Ga2AlN3 (space group Immm), -3% uniaxial strain along [100], other dimensions held by HSE06@PBE => calculated minimum direct band gap 2.751 eV; vs measured: Ga2AlN3 (alloy, P63mc): band gap 4.09 eV (film, photoluminescence peak)
AlAuS2 (space group P-3m1, No. 164) by HSE06 => calculated minimum direct band gap 2.191 eV
scheelite O4SrW (space group I41/a, No. 88) by HSE06 => calculated minimum direct band gap 5.857 eV
CZr (space group P63mc, No. 186), started as P63mc (form 1) by PBE0@PBE => calculated minimum direct band gap 1.948 eV
GeHfN4Sn2 (space group Cm, No. 8) by LDA => calculated minimum direct band gap 1.523 eV
Ge3N8Sn3 (space group Pm, No. 6), -0.75% biaxial strain in the (001) plane by PBEsol => calculated minimum direct band gap 0.700 eV
AlO3Sc (space group R3m, No. 160) by GLLB-SC => calculated minimum direct band gap 7.364 eV
Ge5N8Si (space group Pm, No. 6), -1.5% uniaxial strain along [010], other dimensions held by LDA => calculated minimum direct band gap 2.718 eV
O6Si2Sn (space group C2, No. 5), at 6 GPa by PBE => calculated minimum direct band gap 3.544 eV
C4Si3Ti (space group P3m1, No. 156) by revPBE => calculated minimum direct band gap 1.130 eV
CsTlTiF6 (space group P3m1) by r²SCAN => calculated minimum direct band gap 4.479 eV
PtSe4Sn, nanosheet, +2.4% uniaxial strain in its plane, at right angles to a shortest lattice vector by PBE0@PBE => calculated minimum direct band gap 2.376 eV
zinc-blende SZn, +0.5% biaxial strain in the (001) plane by HSE06@PBE => calculated minimum direct band gap 3.365 eV; vs measured: unstrained SZn (β, F-43m): band gap 3.6 eV (0 K)
BiHf2KO6 (space group Amm2, No. 38), at 8 GPa by GLLB-SC => calculated minimum direct band gap 6.750 eV
CK2O3 (space group P63/mmc, No. 194) by mBJ => calculated minimum direct band gap 7.396 eV
Al2O3 (space group R3m) by GLLB-SC => calculated minimum direct band gap 7.064 eV; vs measured: Al2O3 (corundum, R-3c): band gap 9.1 eV (300 K, normal-incidence specular reflectance)
β-Li3O4V, +0.75% biaxial strain in the (001) plane by LDA => calculated minimum direct band gap 3.971 eV; vs measured: unstrained Li3O4V (Pmn21): optical gap 3.87 eV (single crystal, UV-visible transmission edge)
AlGaN3Sc (space group P3m1, No. 156), +3.6% shear strain between [1-100] and [11-20] by HSE06 => calculated minimum direct band gap 3.061 eV
Pb3S2Se (space group I4/mmm, No. 139), +1% uniaxial strain along [001] by HSE06@PBE => calculated minimum direct band gap 0.749 eV
tetragonal BaO2 (space group I4/mmm, No. 139), +0.8% biaxial strain in the (100) plane by PBE => calculated minimum direct band gap 2.292 eV
Al2CO (space group P-6m2, No. 187), at 9 GPa by r²SCAN => calculated minimum direct band gap 2.719 eV
Al3InN4 (space group Pm, No. 6) by r²SCAN => calculated minimum direct band gap 2.619 eV
CdS (space group P63mc), on the lattice of CdSe by HSE06@PBE => calculated minimum direct band gap 1.764 eV; vs measured: unstrained CdS (wurtzite, P63mc): band gap 2.42 eV (at Γ)
GaAl2N3 (space group Cm), -0.75% biaxial strain in the (010) plane by HSE06@PBE => calculated minimum direct band gap 4.772 eV; vs measured: GaAl2N3 (alloy, P63mc): band gap 4.87 eV (film, optical transmittance and reflectance)
KLaO6Ti2 (space group Amm2, No. 38) by PBEsol => calculated minimum direct band gap 2.045 eV
ClK, at 2 GPa by optB88-vdW => calculated minimum direct band gap 5.513 eV; vs measured: ClK (Fm-3m) at ambient pressure: band gap 8.5 eV
GaIn3P4 (space group Cm, No. 8), +0.5% uniaxial strain along [001] by HSE06@PBE => calculated minimum direct band gap 1.284 eV; vs measured: In0.75Ga0.25P (P63mc): band gap 1.6 eV (nanostructure, 10 K, photoluminescence assigned to band-to-band emission)
TlSe-type InSe2Tl by HSE06@PBE => calculated minimum direct band gap 1.123 eV; vs measured: smallest direct gap 1.36 eV (TlSe type, single crystal, forbidden direct transition, extrapolated to zero pressure, optical absorption)
Ga2N3Y (space group Cm, No. 8), at 2.5 GPa by PBEsol => calculated minimum direct band gap 1.354 eV
Br4HgZn, nanosheet, +3.6% biaxial strain in its plane by PBE => calculated minimum direct band gap 2.054 eV
alpha-AlF3 by PBEsol => calculated minimum direct band gap 7.439 eV; vs measured: band gap 11.0 eV (approximate value)
Al5Ga2InN8 (space group P-42m, No. 111) by vdW-DF => calculated minimum direct band gap 2.678 eV